Computed values

PBEsol+SOC predicts that MnAgCuAl [F-43m] has an electronic DOS in a window of about ±0.2 eV centered on the Fermi energy of 0.342 states/eV per atom, a largest local spin magnetic moment μ_spin of 3.528 μ_B and a max. abs. orbital moment on a single atom of 0.005 μ_B. MS1 predicts that VNiGe [P-6m2] (strained +1.5% in shear between [0001] and [1-100]) has an electronic DOS in a window of about ±0.2 eV centered on the Fermi energy of 0.997 states/eV per atom and an average v_F of 1.942 10⁵ m/s. DFT-r2SCAN gives LaY2Co4Ga2 [C2/m] (uniaxially strained by +1.5% along [001]) a V/N of 19 Å3/atom. EAM (force field) gives Pt5Ni4 [C2/m] a G_VRH of 56.95 GPa, a Young's modulus (Voigt–Reuss–Hill average) of 157.4 GPa, a polycrystalline Poisson's ratio ν (Hill average) of 0.382, a polycrystalline P-wave velocity of 4.153 km/s, a S-wave velocity of the polycrystalline material of 1.815 km/s and a Debye temperature Θ_D from the average sound velocity of 260.1 K. DFT-r2SCAN gives NbW2 [Fd-3m] (on the lattice of ZrW2) a polycrystalline Poisson's ratio ν (Hill average) of 0.337, a polycrystalline P-wave velocity of 4.657 km/s, a S-wave velocity of the polycrystalline material of 2.309 km/s and a Debye temperature Θ_D from the average sound velocity of 291.4 K. In experiments on unstrained NiGe (Pnma), the volume is 13.40 Å³/atom (diffraction). DFT-PBEsol gives nickel germanide (NiGe) [P2_13] (uniaxially strained by -2% along [111]) a V/N of 13 Å3/atom. DFT-PBEsol gives KSrHgSb [P-43m] (remark: doubtful) an electron band mass of 0.51 m_e. HSEsol gives trifluoromethyl iodide (CIF3) [Cmc2_1] (+0.75% biaxial strain parallel to (010)) a calculated min. direct gap of 4.714 eV. In experiments on CdGa2O4 (Fd-3m), the band gap is 3.5 eV (powder, diffuse reflectance). DFT-HSE06 predicts that cadmium gallate (CdGa2O4) [P-42m] has a calculated band-gap energy of 3.1 eV. rVV10 predicts that HfSHCl [R3m] has a stiffness matrix element C13 of 10.08 GPa, a stiffness matrix element C33 of 46.04 GPa, a stiffness matrix element C44 of 8.61 GPa and a polycrystalline Poisson's ratio ν (Hill average) of 0.265. DFT-r2SCAN gives TaTi3O8 [R-3] a total magnetic moment per atom of 0.1 μB per atom. DFT-PBEsol predicts that TaWNbC3 [P3m1] has an electronic DOS in a window of about ±0.2 eV centered on the Fermi energy of 0.394 states/eV per atom. optB88-vdW predicts that Sn2Te3 [R-3m] (+3% biaxial strain parallel to (0001)) has a calculated band-gap energy of 0.0 eV. OFR2 gives TiCr5In2 [P-4m2] an electronic DOS in a window of about ±0.2 eV centered on the Fermi energy of 0.742 states/eV per atom. DFT (LDA) predicts that Fe5Sn7 [I4mm] (remark: doubtful: it includes the strain energy of another functional's geometry) has an E_f of 0.0 eV atom⁻¹. DFT (LDA) gives Zn3InBiSe6 [R3] a calculated min. direct gap of 1.361 eV. CHGNet 0.3.0 (machine-learned potential) gives MnPb4 [Fmmm] (+1% biaxial strain parallel to (001)) (remark: not the ground state) a total energy per atom referenced to zero strain of 0.714 meV per atom and an average in-plane stress (tensile positive) of 0.337 GPa. HISS predicts that C9H6AuClN3PS3 [P-1] (external pressure of 6 GPa) has a calculated min. direct gap of 3.940 eV and a m_h* (harmonic average over directions) of 1.244 m_e. DFT-r2SCAN predicts that chromium monosulfide (CrS) [P6_3/mmc] (+1.2% biaxial strain parallel to (0001)) has a total magnetic moment per atom of 0.0 μB per atom. DFT-PBEsol predicts that Fe2Pt2Pd5 [C2/m] (antiferromagnetic order between adjacent (010) planes) has a density of 13.52 g/cm³ and a mean distance to the closest neighbouring atom of 2.661 Å. PBEsol+D3(BJ) predicts that InGeS3 [C2/m] has an electron band mass of 0.29 m_e. DFT-r2SCAN predicts that MgAg2MoSe4 [I-4] (remark: not the ground state) has a V/N of 26 Å3/atom. r2SCAN+rVV10 predicts that Ni2SnCuIn2 [P-6m2] has an E_f of 0.4 eV atom⁻¹. SevenNet-0 (machine-learned potential) gives Hf6C2B [P-31c] a G_VRH of 46.52 GPa, a Young's modulus (Voigt–Reuss–Hill average) of 124.8 GPa, a highest Γ-point phonon frequency of the simulation cell of 601.7 1/cm, a relative energy vs. the P-31m ordering with 67% heteroatomic pairs of -0.196 meV per atom, a polycrystalline Poisson's ratio ν (Hill average) of 0.342 and a polycrystalline P-wave velocity of 4.018 km/s.